Calculated properties

intermetallic La₂Pd₆Zn (space group P-3m1, no. 164) by r²SCAN => interband ε2 (3 eV) 14, interband ε2 (5 eV) 9.5
ScFeCoSi₂ (scandium iron cobalt silicide) (space group I-4m2, no. 119) by r²SCAN => wavelength (dip in reflectance) 500 nm, reflectance (dip in reflectance) 36 %
Zr4Ni (space group I4/mmm) by r²SCAN => nearest neighbours (Zr–Ni) 2.78 Å, nearest neighbours (Zr–Zr) 3.16 Å
Ca₂PuO₆ (calcium plutonium oxide) (space group Pnnm, no. 58) by r2SCAN shifted to the HSE06 gap => computed onset above band gap 0.11 eV, onset of direct absorption at 10 per μm 2.78 eV, direct absorption at 589 nm 0.00 per μm, efficiency of an ideal solar cell 0.5 μm thick by direct absorption 11.1 %
C17H12F4O (space group P-1) by r2SCAN+rVV10 => nearest neighbours (C–H) 1.08 Å, nearest neighbours (C–C) 1.21 Å, nearest neighbours (C–F) 1.33 Å, nearest neighbours (C–O) 1.35 Å
C₁₇H₄₀N₈O₁₀ (space group C2, no. 5) by r2SCAN with spin–orbit coupling => valence spin splitting 0.00 meV, conduction spin splitting 0.00 meV
ordered CaPdGa₀.₅Al₀.₅ (space group Ibam, no. 72) by r²SCAN => electrons per atom (filled shells, Al 3p) 2.3, band centre from the Fermi level (filled shells, Al 3p) -3.12 eV
intermetallic Zn₃Al₄ (space group C2/m, no. 12) by r²SCAN => reflectance (450 nm) 89 %, reflectance (550 nm) 89 %, reflectance (633 nm) 88 %, reflectance (650 nm) 88 %
intermetallic Ca₂AgAu₄Al₃ (space group P-4m2, no. 115) by r²SCAN => volume 20.6 Å³ per atom
intermetallic VCoNiIr (space group Pmmm, no. 47) by r²SCAN => states at the Fermi level per eV per atom of its element (V 3d) 0.66, states at the Fermi level per eV per atom of its element (Co 3d) 0.53, states at the Fermi level per eV per atom of its element (Ni 3d) 0.25, states at the Fermi level per eV per atom of its element (Ir 5d) 0.27
Tl₅AuCl₄ (thallium gold chloride) (space group I4/m, no. 87) by r2SCAN+rVV10 => distance to the next valence band 1.46 eV
Ta2VC2 (space group R-3m) by r²SCAN => interband ε2 (3 eV) 20, interband ε2 (5 eV) 11
EuNi5In (space group R-3m) by r²SCAN => permittivity at 633 nm (ε1) -8.2, permittivity at 633 nm (ε2) 21
K₃Ag₃Ta₂S₈ (potassium silver tantalum sulfide) (space group C2/c, no. 15) by r2SCAN with spin–orbit coupling => valence spin splitting 0.00 meV, valence spin splitting coefficient α 0.00 eV Å, conduction spin splitting 0.00 meV, conduction spin splitting coefficient α 0.00 eV Å
Tl3CeY2S6 (space group C2/m) by r2SCAN+rVV10 => magnetic moment 0.08 μB per atom
cobalt orthoarsenate (space group I-4, no. 82) by r2SCAN+U => mean Bader basin volume (Co) 9.3 Å³, mean Bader basin volume (As) 7.6 Å³, mean Bader basin volume (O) 13.0 Å³
Mn₂PaF₁₁ (manganese protactinium fluoride) (space group C2/c, no. 15) by r2SCAN+U => mean field temperature 32 K, Curie Weiss temperature -32 K, magnon bandwidth 1.6 meV, fastest magnon speed 0.53 km/s
intermetallic CeIrIn₅ (space group P4/mmm, no. 123) by r²SCAN => log moment slope with log volume 0.70, hydrostatic bulk modulus 78.1 GPa; vs measured: bulk modulus 87.6 GPa (tetragonal HoCoGa5 type, powder, 295 K, high-pressure x-ray diffraction)
Zr₂Ti₄Cu₃N₃ (zirconium titanium copper nitride) (space group C2/c, no. 15) by r²SCAN => resistivity times mean free path along worst axis 29.1 ×10⁻¹⁶ Ω m²
NaFe₃V₃O₁₂ (sodium iron vanadium oxide) (space group P1, no. 1) by r2SCAN+U => electron density of states mass 7.7 m_e, effective density of conduction states at 300 K 5.3e+20 per cm³, distance to the next conduction band of its spin 0.03 eV, distance to the conduction bottom of the other spin 0.08 eV, hole mass 34 m_e, hole density of states mass 9.6 m_e
Y2Ti4Zn3N3 (space group C2/c) by r²SCAN => resistivity times mean free path along worst axis 56.9 ×10⁻¹⁶ Ω m²
Y₃BiP₂ (yttrium bismuth phosphide) (space group P-3m1, no. 164) by r2SCAN+rVV10 => unscreened plasma energy of free electrons 2.79 eV, least unscreened plasma energy over polarisations 1.69 eV, lowest plasmon 15.86 eV, sunlight absorbed by an opaque piece 61 %, daylight through a 10 nm film 36 %, width of hyperbolic range 0.09 eV
Cs₂PbBe₂Se₄ (cesium lead beryllium selenide) (space group C2/m, no. 12) by r2SCAN+rVV10 => formation energy -1.02 eV per atom
intermetallic Zr₃Pd₂Zn₄ (space group Cccm, no. 66) by r²SCAN => colour CIELAB (L*) 83, colour CIELAB (a*) 1, colour CIELAB (b*) 4, colour CIELAB (C*) 4